Simulation summary

hexagonal ordered Na0.5Li0.5S (P-6m2) | PBE | V/N: 19.8 A^3/atom
W2TaSi6 (Fmmm) | PBE | V/N: 14.1 A^3/atom
hexagonal Hf2PbZr3 (P-6m2) | PBEsol | V/N: 22.7 A^3/atom
trigonal CMoTi (P3m1), -1.2% biaxial strain in the (10-10) plane | PET-OMat-S (machine-learned potential) | V/N: 12.5 A^3/atom
cubic Al3Ir (Pm-3m) | PBEsol | V/N: 14.2 A^3/atom
trigonal ordered Ge0.25Si0.75O2 (P3), -0.5% biaxial strain in the (0001) plane | PBE | V/N: 16.5 A^3/atom
In2S3 (R-3c) | PBE | V/N: 22.9 A^3/atom [experiment: volume = 21.83 Å³/atom (diffraction)]
TiAl3-type InPd3, started as I4/mmm (form 2) | revPBE | V/N: 16.9 A^3/atom
trigonal CGeSiSn (P3m1) | PBEsol | V/N: 18.4 A^3/atom
rhombohedral C5TaTi4 (R-3m) | PBEsol | V/N: 10.1 A^3/atom
orthorhombic Au3Gd2RbTe5 (Cmcm) | PBE+U | V/N: 34.1 A^3/atom
monoclinic As2Ga4PSb (Pm), -2.4% biaxial strain in the (001) plane | GFN1-xTB (tight binding) | V/N: 24.0 A^3/atom
trigonal AlGaIn2O4 (P-3m1) | PBE | V/N: 12.7 A^3/atom
HfTi2W3N6 (P3m1) | PBEsol | V/N: 10.0 A^3/atom
Ga5AlN6 (R3), -1% uniaxial strain along [0001] | r²SCAN | V/N: 11.2 A^3/atom
monoclinic Hf3N7Zr4 (C2/m) | r²SCAN | V/N: 11.8 A^3/atom
Li2Mn2PAs (P4mm) | PBEsol | V/N: 15.0 A^3/atom
trigonal PtSeTe (P3m1) | rVV10 | V/N: 24.1 A^3/atom
trigonal ReS3SeSn (P3m1), at 1 GPa | rVV10 | V/N: 21.6 A^3/atom
C15 TiCo2 (Fd-3m), +1.5% uniaxial strain along [001] | EAM (force field) | V/N: 13.2 A^3/atom [experiment: unstrained TiCo2 (Fd-3m): volume = 12.55 Å³/atom (diffraction)]
tetragonal F2HfS (P4/mmm) | r2SCAN+SOC | V/N: 20.6 A^3/atom
trigonal ordered SnS0.5Se1.5 (P-3m1) | MACE-MPA-0+D3(BJ) (machine-learned potential) | V/N: 25.0 A^3/atom
Au3Ag3Sn2 (P-6m2) | MACE-MPA-0 (machine-learned potential) | V/N: 19.6 A^3/atom
tetragonal AgBrSSr (P4/nmm) | r²SCAN | V/N: 25.9 A^3/atom